As measured, unstrained MgO (Fm-3m) has a volume of 9.34 Å³/atom (300 K, diffraction). rock-salt MgO (-2% uniaxial strain along [001]) was studied in PET-OMAD-S (machine-learned potential), where its mean atomic volume equals 9.3 A^3/atom.
NbIrSn intermetallic (space group F-43m) was studied in AK13, where its extraordinary minus ordinary refractive index equals 0.000.